Calculated properties

r2SCAN+D3(BJ) gives SeTe₂ (space group P1, triclinic) (+0.5% (001) biaxial strain) (remark: without LO-TO splitting) an ω_max(Γ) of 177 cm^-1.

GGA-PBEsol gives ZnTlAlSeTe₃ (space group P1, triclinic) a ΔH_f of -0.3 eV atom⁻¹.

r²SCAN gives Ni₅In (space group P-62m, hexagonal) a net magnetic moment μ of 0.4 μB per atom.

HSE predicts that Pd₃Au (space group R-3m, rhombohedral) has a computed VBM–CBM gap of 0.0 eV.

HISS gives NaMoTl₂F₆ (space group Fm-3m, cubic) a computed VBM–CBM gap of 3.6 eV.

SevenNet-0 (machine-learned potential) predicts that Nb₄CuSn (space group I422, tetragonal) has a lowest zone-center optical phonon frequency (negative if imaginary) of 71.45 cm^-1.

rMS-RPBEl gives ordered In₀.₅Al₀.₅GaSe₃ (space group Cm, monoclinic) a computed smallest valence-to-conduction band gap at the same k-point of 1.056 eV.

r²SCAN gives CaBiAsO6 (space group P312) (-1% biaxial strain in the (11-20) plane) a unit-cell parameter c of 4.976 Å, a D_calc of 5.991 g/cc, an average nearest-neighbor distance of 1.933 Å, a minimum first-shell distance around Ca of 2.374 Å, a longest Ca–neighbour distance in the first coordination sphere of 2.392 Å and an ε_zz (z normal to the (11-20) plane) of 0.736 %.

r²SCAN predicts that RbSrMg₄ (space group F-43m, cubic) has a D_calc of 2.214 g/cc, an average nearest-neighbor distance of 3.464 Å, a lattice parameter a of 9.326 Å and an average Rb-site bond length (16 nearest neighbors) of 3.912 Å.

HISS predicts that VMn₂ (space group I4/mmm, tetragonal) has an elastic-constant Debye temperature T_D of 698.0 K.

r2SCAN+D3(BJ) predicts that Sn₃TeSe₅ (space group R3, rhombohedral) has a lowest zone-center optical phonon frequency (negative if imaginary) of 58.79 cm^-1.

SevenNet-l3i5 (machine-learned potential) gives Nb8Ga (space group Fmmm) (remark: without LO-TO splitting) an ω_max(Γ) of 221 cm^-1.

GFN1-xTB (tight binding) gives GaAl2BP4 (space group P3m1) (+0.5% biaxial strain in the (0001) plane) an E(ε) − E(0) of 0.535 meV atom⁻¹ and a half-trace of the in-plane stress tensor (compression negative) of 0.878 GPa.

optB88-vdW gives half-Heusler NbIrGe (space group F-43m) a volume per atom of 18 Å^3/atom. In experiments on NbIrGe (Pnma), the volume is 15.52 Å³/atom (diffraction).

HSE12s gives MgY2SnN4 (space group I-42m) a conduction-band effective mass of 0.28 m0.

MACE-MPA-0 (machine-learned potential) predicts that ZrTiVN₃ (space group Imm2, orthorhombic) has a lowest zone-center optical phonon frequency (negative if imaginary) of 69.81 cm^-1.

r²SCAN gives Pt₂Ag₃Au₃ (space group Fmmm, orthorhombic) a ΔH_f of 0.0 eV atom⁻¹.

r²SCAN predicts that LiNO₂ (space group Imm2, orthorhombic) has a D_calc of 2.211 g/cc, an average nearest-neighbor distance of 1.496 Å, a lattice parameter a of 3.132 Å, a cell length b of 5.053 Å, a unit-cell parameter c of 5.024 Å and an average Li-site bond length (7 nearest neighbors) of 2.240 Å.

SevenNet-0 (machine-learned potential) gives Bi₂S₃ (bismuth sulfide) (space group R-3c, rhombohedral) (+0.8% [0001] uniaxial strain) an E(ε) − E(0) of 0.128 meV atom⁻¹ and a uniaxial stress (tension positive) of 0.186 GPa.

HSE predicts that FeScF6 (space group R-3) (remark: doubtful) has a largest single-site spin moment (m_max) of 4.300 Bohr magnetons.

DFT-LDA predicts that ordered Al₀.₅In₀.₅As₀.₂₅Sb₀.₇₅ (space group C2, monoclinic) has a direction-averaged hole mass m_h (harmonic mean) of 0.092 m0, a Γ-point frequency of the computational cell's topmost phonon branch of 333.4 cm^-1 and a ΔH_mix relative to In₄AsSb₃ (I-42m) and Al₄AsSb₃ (I-42m) of 0.755 meV atom⁻¹.

GGA-PBEsol predicts that MoSi (space group Cmcm, orthorhombic) has a volume per atom of 14 Å^3/atom.

HSE gives Be₃PbS₃Se (space group P3m1, trigonal) a D_calc of 4.529 g/cc, an average nearest-neighbor distance of 2.225 Å, a lattice parameter a of 3.596 Å, a unit-cell parameter c of 13.41 Å and an average Pb-site bond length (4 nearest neighbors) of 2.795 Å.

GGA-PBEsol predicts that K₂AuCl₄ (space group P4/mmm, tetragonal) has a volume per atom of 29 Å^3/atom.

r²SCAN predicts that Sr₂CrTaO₆ (space group I4/m, tetragonal) (remark: not the ground state) has a ΔH_f of -3.2 eV atom⁻¹.

MACE-MPA-0 (machine-learned potential) gives MgLu₂HfO₆ (space group R-3, rhombohedral) a lowest zone-center optical phonon frequency (negative if imaginary) of 107.5 cm^-1.

HSE predicts that GaGe₂Sb (space group I-42d, tetragonal) (pressure: 6 GPa) has a computed VBM–CBM gap of 0.7 eV.

CHGNet 0.3.0+D3(BJ) (machine-learned potential) predicts that LiSO₃F (lithium fluorosulfonate) (space group C2/m, monoclinic) (+0.75% (001) biaxial strain) has an E(ε) − E(0) of 0.200 meV atom⁻¹ and a half-trace of the in-plane stress tensor (compression negative) of 0.330 GPa.

MVS gives LiH2N (space group P-421m) a computed VBM–CBM gap of 4.6 eV.

PET-OMat-S (machine-learned potential) gives CsCaInBr₂Cl₄ (space group C2, monoclinic) a Hill shear modulus of 4.03 GPa, an E_VRH of 10.79 GPa, a Voigt-Reuss-Hill Poisson ratio ν_VRH of 0.338, a longitudinal acoustic velocity (polycrystalline average) of 2.403 km/s, a polycrystalline shear wave velocity of 1.189 km/s and an elastic-constant Debye temperature T_D of 118.0 K.

r²SCAN gives Zn2SnSiO6 (space group R3) (+2.4% biaxial strain in the (11-20) plane) a computed VBM–CBM gap of 2.5 eV.

GGA-PBEsol gives LuLiSTe (space group R-3m, rhombohedral) an incompressibility of 51 GPa.